Within PBEsol, rhombohedral Sb is found to have a bulk modulus of 45 GPa. In experiments on it, the bulk modulus is 39.7 GPa.
Within PET-OMAD-S (machine-learned potential), TiCuAl (I4mm) is found to have a bulk modulus of 119 GPa.
Within PBEsol, B3 ZnO is found to have a bulk modulus of 147 GPa. When ZnO (wurtzite (B4), P63mc) is measured, the bulk modulus is 144 GPa (ultrasonic pulse technique).
Within PBEsol, K$_2$HgO$_2$ (I4/mmm) is found to have a bulk modulus of 33 GPa.
L10 AgPd (P4/mmm) was studied in PBEsol, where its bulk modulus equals 157 GPa.
Within PBEsol, ordered ZnS$_{0.5}$Te$_{0.5}$ (R3m) (-0.5% uniaxial strain along [0001]) is found to have a bulk modulus of 61 GPa.
CoAl$_5$ (P2/m) was studied in PBEsol, where its bulk modulus equals 112 GPa.
zincblende AlP (F$\bar{4}$3m) was studied in LDA, where its bulk modulus equals 90 GPa. Experimentally, AlP (F-43m) has a bulk modulus of 95 GPa.
Within r2SCAN, Ta3HfC4 (I4/mmm) is found to have a bulk modulus of 317 GPa.
Within PET-OMAD-S (machine-learned potential), L12 AuCu$_3$ is found to have a bulk modulus of 151 GPa. As measured, AuCu3 (Pm-3m) has a bulk modulus of 152 GPa.
Within PBEsol, WRuRhAl (P4mm) is found to have a bulk modulus of 263 GPa.
Within PET-OMAD-S (machine-learned potential), TiMoN$_2$ (P$\bar{6}$m2) is found to have a bulk modulus of 297 GPa.
B1 SrTe (+2.4% biaxial strain in the (111) plane) was studied in PBEsol, where its bulk modulus equals 32 GPa. In experiments on SrTe (Fm-3m), the bulk modulus is 40 GPa (powder, high-pressure X-ray diffraction).
ordered Cd$_{0.5}$Hg$_{0.5}$S (P3m1) was studied in PET-OMAD-S (machine-learned potential), where its bulk modulus equals 59 GPa.
Within PET-OMAD-S (machine-learned potential), ordered CdTe$_{0.25}$Se$_{0.75}$ (P$\bar{4}$3m) is found to have a bulk modulus of 48 GPa.
CuNiAl$_2$ (Fm$\bar{3}$m) was studied in PET-OMAD-S (machine-learned potential), where its bulk modulus equals 140 GPa.